Compound; Symmetry; Case; Theory; Remark; Result; measured
Bi2HfMgO6; R3; [11-20]–[0001] shear strain: +1.5%; PBEsol; -; lowest optical phonon at the zone centre (negative if imaginary) 73.64 cm⁻¹; -
Cd3MgSSe3; R3m; -; PBEsol; -; lowest optical phonon at the zone centre (negative if imaginary) 28.54 cm⁻¹; -
Fe3La2Si6Y; C2/m; -; r²SCAN; -; lowest optical phonon at the zone centre (negative if imaginary) 103.3 cm⁻¹; -
Au5In; C2/m; -; PBEsol; -; lowest optical phonon at the zone centre (negative if imaginary) 44.38 cm⁻¹; -
Ba3BeN2O; P4/mmm; -; PBEsol; -; lowest optical phonon at the zone centre (negative if imaginary) -43.27 cm⁻¹; -
LaO4Pd; P-1; -; PBEsol; -; lowest optical phonon at the zone centre (negative if imaginary) 67.12 cm⁻¹; -
As3GaIn6P4; R3m; -; r²SCAN; -; lowest optical phonon at the zone centre (negative if imaginary) 28.94 cm⁻¹; -
Cu2O2PbSrTe2; P3m1; -; rVV10; -; lowest optical phonon at the zone centre (negative if imaginary) 30.99 cm⁻¹; -
Au2CdGeSeSTe2; Cm; -; r²SCAN; -; lowest optical phonon at the zone centre (negative if imaginary) -35.13 cm⁻¹; -
AgAsCs2; Cmcm; -; PBEsol; -; lowest optical phonon at the zone centre (negative if imaginary) 37.95 cm⁻¹; -
Pt2RhTa3; P4/mmm; -; PBEsol; -; "lowest optical phonon at the zone centre (negative if imaginary) 73.13 cm⁻¹; resistivity from phonons at 300 K (in the basal plane) 14.17 μΩ cm; resistivity from phonons at 300 K (along c) 19.29 μΩ cm; electron-phonon coupling constant λ 0.515; electrons' mean free path at 300 K 6.418 nm"; -
BMgN2Na; I-4m2; -1.5% strain applied along the [001] axis; r²SCAN; -; "lowest optical phonon at the zone centre (negative if imaginary) 173.8 cm⁻¹; mean electronic relative permittivity 2.916; long-wavelength refractive index (mean over directions) 1.708; birefringence (extraordinary less ordinary index) 0.203"; -
AuK5P2; R-3m; -; PBEsol; -; lowest optical phonon at the zone centre (negative if imaginary) 50.94 cm⁻¹; -
C3FN; P21/m; -; PET-OMAD-S+D3(BJ) (machine-learned potential); -; lowest optical phonon at the zone centre (negative if imaginary) 44.14 cm⁻¹; -
K2CdSnS4; I-42m; at 1.5 GPa; r²SCAN; -; "lowest optical phonon at the zone centre (negative if imaginary) 69.72 cm⁻¹; mean electronic relative permittivity 4.670; long-wavelength refractive index (mean over directions) 2.161; birefringence (extraordinary less ordinary index) 0.274"; -
N2NbZr; P4/mmm; [110]–[001] shear strain: +1.12%; optB88-vdW; -; lowest optical phonon at the zone centre (negative if imaginary) 151.1 cm⁻¹; -
CdTe2Zn; Pmm2; under biaxial strain of -2% in the (001) plane; PBEsol; -; lowest optical phonon at the zone centre (negative if imaginary) 26.46 cm⁻¹; -
BiBr3Cl3Li2Rb; P1; under biaxial strain of +0.5% in the (100) plane; PBEsol; -; "lowest optical phonon at the zone centre (negative if imaginary) 37.68 cm⁻¹; mean electronic relative permittivity 3.155; long-wavelength refractive index (mean over directions) 1.776"; -
Ni2O7PbSn2; I4/mmm; -; PBEsol; not the ground state; lowest optical phonon at the zone centre (negative if imaginary) -78.62 cm⁻¹; -
H6Mg2Sr; P4/mmm; -; PBEsol; -; lowest optical phonon at the zone centre (negative if imaginary) 164.4 cm⁻¹; -
BrTeY; Pmmn; under biaxial strain of +2% in the (001) plane, other dimensions fixed; r2SCAN+D3(BJ); -; lowest optical phonon at the zone centre (negative if imaginary) 50.31 cm⁻¹; -
I6SnSr2; C2/m; under biaxial strain of +3% in the (001) plane; PET-OMat-S+D3(BJ) (machine-learned potential); -; lowest optical phonon at the zone centre (negative if imaginary) 16.71 cm⁻¹; -
Cd2HgMg2SeTe4; Cm; under biaxial strain of -2% in the (010) plane; PBEsol; -; lowest optical phonon at the zone centre (negative if imaginary) 20.60 cm⁻¹; -
HLaS2; P21/m; -3% [100] uniaxial strain, lateral dimensions fixed; PET-MAD-S 1.6 (machine-learned potential); -; lowest optical phonon at the zone centre (negative if imaginary) 54.74 cm⁻¹; -
S3SeSn2; P-1; under biaxial strain of +0.8% in the (100) plane; rVV10; -; lowest optical phonon at the zone centre (negative if imaginary) 59.76 cm⁻¹; -
Al2GaN2Sb; Cm; -; PET-MAD-S 1.6 (machine-learned potential); -; lowest optical phonon at the zone centre (negative if imaginary) 109.7 cm⁻¹; -
beta-cristobalite SiO2; I-42d; +3.6% shear strain between [110] and [001]; PBEsol; -; "lowest optical phonon at the zone centre (negative if imaginary) 115.0 cm⁻¹; mean lattice thermal conductivity at 300 K 8.279 W/(m K); lattice thermal conductivity across the c axis at 300 K 8.415 W/(m K); mean lattice thermal conductivity at 300 K with a single isotope of each element 8.291 W/(m K)"; "unstrained SiO2 (P3121): thermal conductivity = 6.2 W/(m K) (in the basal plane, 295 K, beam-offset frequency-domain thermoreflectance); unstrained SiO2 (amorphous, fused quartz glass): thermal conductivity = 1.4 W/(m K)"
LiLaTe2; R-3m; -; PBEsol; -; lowest optical phonon at the zone centre (negative if imaginary) 90.24 cm⁻¹; -
Se5Sn4; I4/m; fixed Sn4S5 cell; PBEsol; -; lowest optical phonon at the zone centre (negative if imaginary) 18.49 cm⁻¹; -
Ba6Ca2SrZn3; Cmm2; under biaxial strain of +1.5% in the (001) plane; PET-MAD-S 1.6 (machine-learned potential); -; lowest optical phonon at the zone centre (negative if imaginary) 37.64 cm⁻¹; -
Cd5S3SeTe2Zn; Cm; under biaxial strain of -1% in the (010) plane; Stillinger-Weber (force field); -; lowest optical phonon at the zone centre (negative if imaginary) 69.01 cm⁻¹; -
Ga2Sc; P6/mmm; -; r²SCAN; -; lowest optical phonon at the zone centre (negative if imaginary) 72.94 cm⁻¹; -